Computed values

compound  space group  case  theory  remark  result  observed
intermetallic ZrAg  No. 166  Sc at the Zr position (Sc_Zr), 1-in-16 replacement  r²SCAN  -  substitution energy -0.10 eV  -
indium gallium nitride (InGaN₂)  No. 115  -  GGA-PBE  -  mean atomic volume 13.8 Å³ per atom  -
niobium metal (Nb)  -  (110)-oriented surface, film 11.7 angstroms in thickness  r²SCAN  -  work function φ 4.62 eV  work function = 4.63 eV ((110) face)
scandium indium gallium oxide (Sc₂InGaO₆)  No. 164  -  GGA-PBEsol  without LO-TO splitting  highest optical phonon frequency at Γ 655 cm^-1  -
rhenium technetium oxide (ReTcO₆)  No. 123  -  r²SCAN  -  N(E) within ~0.4 eV of EF 0.244 states/eV per atom  -
Na₆SbPS₈  No. 81  -  revPBE  doubtful: it includes the strain energy of another functional's geometry  ΔH_mix relative to Na₃PS₄ (P4̄21c) and Na₃SbS₄ (P4̄21c) 5.759 meV per atom  -
c-boron nitride  -  -  HSE06  -  calculated energy gap 5.95 eV  band gap = 6.36 eV (zincblende, 298 K)
copper (Cu)  -  (111)-oriented surface, film 4.1 angstroms in thickness  EAM (force field)  -  γ_surf 1.24 J/m²  Cu (Fm-3m): mean surface energy = 1.65 J/m² (solid-vapour)
(101̄0)-oriented Pd₆GeSi₂ surface  No. 189  film 5.7 angstroms in thickness  GGA-PBEsol  -  work function φ 4.83 eV  -
MgAl2S2Se2  I41md  neutral Al vacancy, 28-atom cell  r²SCAN  -  calculated largest spacing between adjacent energy levels near the Fermi level 1.957 eV; calculated HOMO-LUMO energy gap ΔEHL 0.000 eV  -
Sn₂S₂SeTe  No. 156  with +1% equibiaxial strain parallel to (0001) in the ordered crystal's frame  LDA  -  N(E) within ~0.4 eV of EF 0.261 states/eV per atom  -
(010)-oriented SnGeSb₂Te₅ surface  No. 8  film 12.4 angstroms in thickness  GGA-PBE  -  γ_surf 0.12 J/m²  -
GeSi₂N₄  No. 11  -  GGA-PBE  doubtful: it includes the strain energy of another functional's geometry  formation enthalpy -0.74 eV per atom  -
graphite (carbon)  No. 194  neutral interstitial H (Hᵢ), 36-atom supercell  SCC-DFTB+LJ (tight binding)  doubtful: the moment doesn't fit the electron count, so bands are partly filled on this k-mesh  calculated HOMO-LUMO energy gap ΔEHL 0.000 eV  -
SnGeHf₂O₈  No. 35  neutral missing Hf atom (V_Hf) (site 2 of 2), 24-atom supercell  r²SCAN0  doubtful  calculated largest spacing between adjacent energy levels near the Fermi level 1.497 eV  -
Cs₄BrCl₃  No. 229  -  GGA-PBEsol  -  crystal density 4.273 g/cm^3; average nearest-neighbor distance ⟨dNN⟩ 3.565 angstrom; lattice parameter along the a axis 8.233 angstrom; mean Cl–neighbor distance (8 nearest neighbors) 3.565 angstrom; mean Br–neighbor distance (8 nearest neighbors) 3.565 angstrom  -
HfSSe  P3m1  sheet, 1 layer  HSE06  -  calculated smallest direct gap 2.421 eV  -
magnesium cadmium zinc oxide (MgCdZn₂O₄)  No. 6  -  GGA-PBE  -  lattice parameter along the a axis 4.728 angstrom; unit-cell edge length b 3.341 angstrom; lattice parameter c 6.741 angstrom; β angle of the conventional unit cell 90.03 deg  -
tantalum niobium carbide (Ta₃Nb₂C₅)  No. 166  Ti at the Nb position (Ti_Nb), 1-in-8 replacement  GGA-PBE  -  N(E) within ~0.4 eV of EF 0.334 states/eV per atom  -
Sn₄S₆TeSe  No. 8  -  GGA-PBE  -  ΔH_mix relative to Sn₂S₃Se (Ima2) and Sn₂S₃Te (Ima2) 0.263 meV per atom  -
W₃TaS₇Se  No. 156  neutral missing S atom (V_S) (site 2 of 7), vs. pure elements, 36 atoms/cell  optB88-vdW  doubtful: it includes the strain energy of another functional's geometry  ΔEf 3.51 eV  -
Co2AsI  P-6m2  (11-20) surface, 7.2 Å film  GGA-PBE  doubtful: it includes the strain energy of another functional's geometry  γ_surf 0.34 J/m²  -
CaHfS3  R32  -  WC  -  formation enthalpy -1.77 eV per atom  -
indium gallium aluminum oxide (InGa₂AlO₆)  No. 146  -  SevenNet-l3i5 (machine-learned potential)  -  mean atomic volume 10.5 Å³ per atom  -
(0001)-oriented corundum-type titanium sesquioxide surface  No. 167  film 9.3 angstroms in thickness  GGA-PBEsol  -  N(E) within ~0.2 eV of EF 1.006 states/eV per atom  -
scandium gallium oxide (ScGaO₃)  No. 161  -  MACE-MPA-0 (machine-learned potential)  -  formation enthalpy -2.80 eV per atom  -
CaPtGa  Pnma  (010) surface, 6.6 Å film  r²SCAN+rVV10+SOC  -  work function φ 3.41 eV  -
(100)-oriented intermetallic RuCuAl₄ surface  No. 129  film 8.3 angstroms in thickness  PET-OMat-S (machine-learned potential)  -  γ_surf 1.22 J/m²  -
4H-SnS2  P63mc  sheet, 2 layers  LDA  -  calculated smallest direct gap 1.539 eV  bulk SnS2 (P-3m1): smallest direct gap = 2.88 eV (optical measurement)
matlockite-type BaFI  P4/nmm  (100) surface, 6.9 Å film  GGA-PBEsol  -  γ_surf 0.39 J/m²  -
indium gallium aluminum phosphide (InGa₂AlP₄)  No. 8  -  GGA-PBEsol  -  lattice parameter along the a axis 14.58 angstrom; unit-cell edge length b 3.915 angstrom; lattice parameter c 6.777 angstrom; crystal density 3.924 g/cm^3; average nearest-neighbor distance ⟨dNN⟩ 2.378 angstrom; β angle of the conventional unit cell 117.6 deg  -
ZrSnSe4  P2/m  sheet, 2 layers  PBE+D3(BJ)  -  cleavage energy Ecl 0.42 J/m²  -